DFT results

Q: What does DFT-PBEsol give for LaAgSbF in P4/nmm (ε = -3% along [001], all other strain components zero)?
A: The density of states within about 0.2 eV of the Fermi level is 0.036 states/eV per atom, the energy relative to the unstrained cell is 5.752 meV/atom and the uniaxial stress, positive in tension is -2.834 GPa.

Task: estimate the TM result for PdPtGe in P63mc (+2.4% biaxial (0001) strain at constant perpendicular cell length).
Answer: density of states within about 0.2 eV of the Fermi level 0.358 states/eV per atom

Q: What does SG4 give for CuSn6Sb2 in P-62m (remark: doubtful)?
A: The density of states within about 0.2 eV of the Fermi level is 0.460 states/eV per atom.

Q: What does DFT (LDA) give for MnCo5Sb in P4/mmm?
A: The density of states within about 0.2 eV of the Fermi level is 1.201 states/eV per atom, the spin polarisation near the Fermi level is 11.43 %, the largest spin moment on one atom is 0.553 μB, the magnetocrystalline anisotropy (positive for an easy axis) is 0.002 meV/atom, the magnetocrystalline anisotropy per volume (positive for an easy axis) is 0.027 MJ/m³ and the orbital moment of the most magnetic element is 0.009 μB.

Task: estimate the WC result for Zr2MoGe2 in P4/mbm (+2% biaxial strain in the (100) plane) (remark: doubtful: the k-mesh, or the interpolation on it, may be too coarse).
Answer: density of states within about 0.2 eV of the Fermi level 0.334 states/eV per atom

Task: estimate the DFT-PBEsol result for IrCu5 in Cmmm.
Answer: density of states within about 0.2 eV of the Fermi level 0.518 states/eV per atom

Q: What does DFT-r2SCAN give for Ca8Pt in Fm-3m (remark: doubtful)?
A: The density of states within about 0.2 eV of the Fermi level is 0.853 states/eV per atom.

Task: estimate the BEEF-vdW result for YOs3B2 in P6/mmm.
Answer: density of states within about 0.2 eV of the Fermi level 0.570 states/eV per atom

Q: What does SOGGA give for LaNiO3 in Imma (-4.5% biaxial strain parallel to (001))?
A: The density of states within about 0.2 eV of the Fermi level is 0.278 states/eV per atom, the energy relative to the unstrained cell is 44.93 meV/atom and the mean in-plane stress, positive in tension is -15.64 GPa.

Q: What does r2SCAN+D3(BJ)-ATM give for MoNbAs3 in C2/m?
A: The density of states within about 0.2 eV of the Fermi level is 0.428 states/eV per atom.

Q: What does LAK give for Sc3RuIr2Al3 in P-62m (-1.2% uniaxial deformation along [0001]) (remark: doubtful)?
A: The density of states within about 0.2 eV of the Fermi level is 0.729 states/eV per atom.

Q: What does WC give for AuInSn4 in I-4m2 (on the lattice of AuAgSn4)?
A: The density of states within about 0.2 eV of the Fermi level is 0.518 states/eV per atom.

Q: What does LDA (VWN) give for Ni7Cu2 in P-31m?
A: The density of states within about 0.2 eV of the Fermi level is 1.544 states/eV per atom, the spin polarisation near the Fermi level is -71.87 % and the largest spin moment on one atom is 0.532 μB.

Task: estimate the optB86b-vdW result for PdAuAg2In6 in P2 (remark: doubtful: the k-mesh, or the interpolation on it, may be too coarse).
Answer: density of states within about 0.2 eV of the Fermi level 0.364 states/eV per atom

Task: estimate the HISS result for LaMn2SiGeC in P4mm.
Answer: density of states within about 0.2 eV of the Fermi level 0.263 states/eV per atom, spin polarisation near the Fermi level 46.31 % and largest spin moment on one atom 3.728 μB

Q: What does rMS-RPBEl give for Rh5Fe in P4/mmm (at 10 GPa) (remark: not the ground state)?
A: The density of states within about 0.2 eV of the Fermi level is 1.115 states/eV per atom, the spin polarisation near the Fermi level is 3.08 % and the largest spin moment on one atom is 2.619 μB.

Task: estimate the DFT-r2SCAN result for D03 Fe3Ge (ferromagnetic).
Answer: density of states within about 0.2 eV of the Fermi level 0.787 states/eV per atom, mean Fermi velocity 3.614 10⁵ m/s, spin polarisation near the Fermi level -52.00 % and largest spin moment on one atom 2.659 μB
Measurements on Fe3Ge (Pm-3m) find an ordered moment of 2.2 μB (for Fe, by magnetisation measurements).

Task: estimate the r2SCAN-L result for PtB in I4/mmm (under +3.6% shear between [110] and [001]).
Answer: density of states within about 0.2 eV of the Fermi level 0.103 states/eV per atom

Task: estimate the DFT-r2SCAN result for tetragonal MoB.
Answer: density of states within about 0.2 eV of the Fermi level 0.313 states/eV per atom, shear modulus (Hill average) 219.2 GPa, Young's modulus (Hill average) 536.9 GPa, elastic constant C11 586.5 GPa, elastic constant C12 198.6 GPa and elastic constant C13 192.8 GPa
In experiments on it, the Young's modulus is 345 GPa (α, 298 K).

Q: What does DFT-PBEsol give for HfOs4Zn2Ge in P4/mmm?
A: The density of states within about 0.2 eV of the Fermi level is 0.824 states/eV per atom, the shear modulus (Hill average) is 104.5 GPa, the Young's modulus (Hill average) is 275.1 GPa, the elastic constant C11 is 413.0 GPa, the elastic constant C12 is 121.4 GPa and the elastic constant C13 is 208.4 GPa.

Task: estimate the DFT (LDA) result for Ta4RhNi in I422 (at the lattice parameters of Ta4RhSn).
Answer: density of states within about 0.2 eV of the Fermi level 0.962 states/eV per atom

Task: estimate the PBEsol+SOC result for Ca2Co3As4 in P4mm.
Answer: density of states within about 0.2 eV of the Fermi level 0.491 states/eV per atom, largest spin moment on one atom 0.498 μB and largest orbital moment on one atom, in size 0.023 μB

Task: estimate the SCAN+rVV10 result for bcc W (-0.75% uniaxial deformation along [111]).
Answer: density of states within about 0.2 eV of the Fermi level 0.421 states/eV per atom, mean Fermi velocity 8.753 10⁵ m/s, energy relative to the unstrained cell 1.589 meV/atom and uniaxial stress, positive in tension -3.225 GPa

Task: estimate the DFT-PBEsol result for Ti5Ge2Si3 in P2/m.
Answer: density of states within about 0.2 eV of the Fermi level 0.561 states/eV per atom